{"compound": "CrCu3Se4", "space_group": "No. 121", "method": "r²SCAN", "site-resolved magnetic moment (Cr) [μ_B]": 2.31, "site-resolved magnetic moment (Se) [μ_B]": -0.15}
{"compound": "TcCrSrO6", "space_group": "No. 149", "method": "r²SCAN", "site-resolved magnetic moment (Cr) [μ_B]": 2.03, "site-resolved magnetic moment (Tc) [μ_B]": 0.43}
{"compound": "KBa2WO6", "space_group": "P21/c", "method": "r²SCAN", "site-resolved magnetic moment (W) [μ_B]": -0.04}
{"compound": "Sc2CoNi3", "space_group": "R-3m", "method": "r²SCAN", "site-resolved magnetic moment (Sc) [μ_B]": -0.19, "site-resolved magnetic moment (Co) [μ_B]": 1.37, "site-resolved magnetic moment (Ni) [μ_B]": 0.23}
{"compound": "AlNiPt2", "space_group": "No. 139", "method": "r²SCAN", "site-resolved magnetic moment (Pt) [μ_B]": 0.11, "site-resolved magnetic moment (Ni) [μ_B]": 0.80}
{"compound": "C10H8N4O14SYb2", "space_group": "C2/c", "method": "r2SCAN+rVV10", "site-resolved magnetic moment (Yb) [μ_B]": 0.94}
{"compound": "C22H16CoN14S2", "space_group": "No. 2", "method": "r2SCAN+rVV10", "site-resolved magnetic moment (Co) [μ_B]": 2.57}
{"compound": "Fe5Si3", "space_group": "No. 229", "method": "r²SCAN", "site-resolved magnetic moment (Si) [μ_B]": -0.04}
{"compound": "NaNpO2(OH)2", "space_group": "P212121", "method": "r2SCAN+U", "site-resolved magnetic moment (Np) [μ_B]": 1.63}
{"compound": "VK3Cl6", "space_group": "No. 14", "method": "r2SCAN+U+rVV10", "site-resolved magnetic moment (V) [μ_B]": 1.75}
{"compound": "GdK3Te2O9", "space_group": "No. 194", "method": "r²SCAN", "site-resolved magnetic moment (Gd) [μ_B]": 6.84}
{"compound": "AuPt2Pd", "space_group": "No. 166", "method": "r²SCAN", "site-resolved magnetic moment (Pd) [μ_B]": 0.39, "site-resolved magnetic moment (Pt) [μ_B]": 0.20}
{"compound": "BaMoP2O8", "space_group": "No. 147", "observed": "BaMoP2O8 (monoclinic yavapaiite-type, C2/m): ordered moment = 1.42 μB (for Mo, 1.5 K, neutron powder diffraction)", "method": "r2SCAN+U", "site-resolved magnetic moment (Mo) [μ_B]": 1.17}
{"compound": "AmAuBaSe3", "space_group": "No. 63", "method": "r2SCAN+rVV10", "site-resolved magnetic moment (Au) [μ_B]": -0.06, "site-resolved magnetic moment (Am) [μ_B]": 6.04}
{"compound": "PtMnMgO6", "space_group": "No. 163", "method": "r²SCAN", "site-resolved magnetic moment (Mn) [μ_B]": 2.38, "site-resolved magnetic moment (Pt) [μ_B]": -0.27, "site-resolved magnetic moment (O) [μ_B]": -0.22}
{"compound": "Nb2CoPt9", "space_group": "P4/mmm", "method": "r²SCAN", "site-resolved magnetic moment (Nb) [μ_B]": 0.03}
{"compound": "K5EuMo4O16", "space_group": "P2/m", "method": "r²SCAN", "site-resolved magnetic moment (Eu) [μ_B]": 5.96}
{"compound": "C20H28CoNa2O26", "space_group": "No. 2", "method": "r2SCAN+U+rVV10", "site-resolved magnetic moment (Co) [μ_B]": 2.64}
{"compound": "C5H18CeClO10", "space_group": "No. 2", "method": "r2SCAN+rVV10", "site-resolved magnetic moment (Ce) [μ_B]": 0.95}
{"compound": "KPuP2O8", "space_group": "No. 12", "method": "r2SCAN+U", "site-resolved magnetic moment (Pu) [μ_B]": 2.83}
{"compound": "AuPtPd4", "space_group": "No. 123", "method": "r²SCAN", "site-resolved magnetic moment (Pt) [μ_B]": 0.46}
{"compound": "Ti2UO6", "space_group": "No. 12", "method": "r2SCAN+U", "site-resolved magnetic moment (U) [μ_B]": 1.68}
{"compound": "CrTl3Sb2Se6", "space_group": "No. 12", "method": "r2SCAN+rVV10", "site-resolved magnetic moment (Cr) [μ_B]": 2.92}
{"compound": "Pt8Ce2P", "space_group": "No. 38", "method": "r²SCAN", "site-resolved magnetic moment (Ce) [μ_B]": 0.91}
{"compound": "Bi12NiO20", "space_group": "C2", "method": "r2SCAN+U", "site-resolved magnetic moment (Ni) [μ_B]": 1.93}
{"compound": "chenite Pb4CuS2O14H6", "method": "r2SCAN+U", "site-resolved magnetic moment (Cu) [μ_B]": 0.73}
{"compound": "2H-niobium(IV) selenide", "method": "r2SCAN+rVV10", "site-resolved magnetic moment (Nb) [μ_B]": 0.53}
{"compound": "americium trichloride", "space_group": "No. 176", "method": "r²SCAN", "site-resolved magnetic moment (Am) [μ_B]": 5.84}
{"compound": "Pt6PdIr", "space_group": "No. 123", "method": "r²SCAN", "site-resolved magnetic moment (Ir) [μ_B]": 0.61, "site-resolved magnetic moment (Pd) [μ_B]": 0.19}
{"compound": "TiCs3F6", "space_group": "No. 71", "method": "r2SCAN+U", "site-resolved magnetic moment (Ti) [μ_B]": 0.72}
{"compound": "SrCu3Sn4O12", "space_group": "Im-3", "method": "r²SCAN", "site-resolved magnetic moment (Cu) [μ_B]": 0.68, "site-resolved magnetic moment (O) [μ_B]": 0.08}
{"compound": "EuCa3Cl4F4", "space_group": "No. 99", "method": "r²SCAN", "site-resolved magnetic moment (Eu) [μ_B]": 6.75}